Simulation summary

Within r²SCAN, the (110) surface of LaY2Cu (space group P4/mmm) (9.9 Å film) is found to have a mean distance to the closest neighbouring atom of 2.907 Å, a vertical distance between the film's topmost and bottommost nuclei of 7.360 Å and a smallest interatomic separation of 2.812 Å.
Within r²SCAN, a neutral Cs vacancy in CsLaTe2 (space group P63/mmc) (32-atom cell, from the pure elements) is found to have a formation energy E_f of 3.41 eV.
Within HSE06, tin (Sn) (space group No. 96) is found to have a V/N of 30.7 Å3/atom. As measured, Sn (I41/amd) has a volume of 27.05 Å³/atom (diffraction).
Within r²SCAN, Ti3TaC2 (space group No. 166) is found to have a density of electronic states g(E) within roughly 0.4 eV on either side of the Fermi level of 0.657 states/eV per atom.
Within r²SCAN, ScNbO4 (space group I41/a) is found to have a formation enthalpy of -3.38 eV atom⁻¹.
The (010) surface of ScRh6Ga5 (space group Cmmm) (12.8 Å film) was studied in PBEsol, where its γ_surf equals 1.64 J m-2.
the (010) Sc6Ir5Pt surface (space group No. 65) (13.3 Å film) was studied in LDA, where its density of electronic states g(E) within roughly 0.2 eV on either side of the Fermi level equals 0.640 states/eV per atom.
Within rVV10, a neutral Mo-on-W antisite (next to 6 Se) in W3MoSe6Te2 (space group Imm2) (24-atom cell, from the pure elements) is found to have a formation energy E_f of -0.40 eV.
A 2D slab of VPt3S4Se4 (space group No. 6) (2 layers) was studied in r²SCAN+D3(BJ) (remark: doubtful), where its CBM depth below vacuum equals 5.30 eV.
A neutral vacancy on the germanium sublattice (V_{Ge}) (site 6 of 6) in Sn4Ge3 (space group No. 1) (28-atom cell) was studied in vdW-DF2, where its density of electronic states g(E) within roughly 0.4 eV on either side of the Fermi level equals 0.316 states/eV per atom.
Within HISS, the (11-20) surface of Hg3ZnTe4 (space group R3m) (11.3 Å film) is found to have a calculated bandgap of 1.51 eV.
Within HSE06, ZrPd6Au2 (space group No. 12) is found to have a density of electronic states g(E) within roughly 0.4 eV on either side of the Fermi level of 0.312 states/eV per atom.
the (110) HC2N3 surface (space group No. 36) (7.7 Å film) was studied in r²SCAN, where its E_vac − E_VBM equals 6.82 eV.
A neutral gallium-on-boron antisite (Ga_{B}) in Ga4BAs5 (space group No. 160) (70-atom cell) was studied in HSE12s, where its calculated largest spacing between adjacent energy levels near the Fermi level equals 0.801 eV and its calculated E_gap (HOMO-LUMO) equals 0.801 eV.
Within r²SCAN+SOC, La2Rh4AlGe3 (space group No. 115) is found to have a density of electronic states g(E) within roughly 0.4 eV on either side of the Fermi level of 0.603 states/eV per atom.
Within LDA, the (001) surface of MnAu6Ag2 (space group C2/m) (16.4 Å film) is found to have a net magnetic moment μ of 0.48 μB/atom.
the (11-20) CsTbS2 surface (space group No. 166) (4.1 Å film) was studied in PBEsol, where its γ_surf equals 0.46 J m-2.
Within r²SCAN+D3(BJ)-ATM, the (100) Rh4Pt5 surface (space group No. 139) (8.2 Å film) is found to have a density of electronic states g(E) within roughly 0.2 eV on either side of the Fermi level of 1.774 states/eV per atom.
Hafnium substituting for tantalum (Hf_{Ta}) in TaVPd6 (space group No. 123) (1 in 4) was studied in PBEsol+DMFT, where its largest paramagnetic-state d-shell local moment at long times equals 2.611 μ_B and its largest instantaneous d-shell magnetic moment equals 2.929 μ_B.
Within HISS, a slab cut parallel to the (100) plane of K2NaScF6 (about 12 Å thick, with Cl for the outermost F) is found to have a CBM depth below vacuum of 2.50 eV.
Within PBEsol, vanadium substituting for titanium (3-fold site) in Ti4W4C5 (space group No. 160) (1 in 8) is found to have a density of electronic states g(E) within roughly 0.4 eV on either side of the Fermi level of 0.471 states/eV per atom.
Within PBEsol, the (010) AgCu5 surface (space group No. 65) (5.5 Å film) is found to have a density of electronic states g(E) within roughly 0.2 eV on either side of the Fermi level of 0.362 states/eV per atom.
Within r²SCAN, Rh3Co5 (space group No. 10) is found to have a calculated bandgap of 0.00 eV.
Within HSE06, the (110) Fr2Te3 surface (space group No. 36) (6.9 Å film) is found to have a calculated E_g^dir of 1.957 eV.